Computed values

| compound | space group | system | functional | HSE06 BTE lattice thermal conductivity κL in the best-conducting direction at 300 K [W/m·K] | orientation-averaged phonon thermal conductivity at 300 K excluding phonon-isotope scattering (BTE with the HSE06 hybrid functional) [W/m·K] | four-phonon scattering fraction for heat-carrying phonons at 300 K (BTE, HSE06) [%] | cutoff MFP giving half of the total lattice thermal conductivity at 300 K by the BTE with the HSE06 hybrid functional [nm] | phonon thermal conductivity along a at 300 K from the BTE with HSE06 force constants [W/m·K] | κL along b at 300 K (BTE, HSE06) [W/m·K] | measured |
|---|---|---|---|---|---|---|---|---|---|---|
| 2H-MoS2 | P63/mmc | temperature: 300 | HSE06+D3 | 113.82 | 96.17 | 1.5 | 163.7 | 113.82 | 113.82 | thermal conductivity 110 W/(m K) (in the basal plane, 295 K, time-resolved magneto-optic Kerr effect) |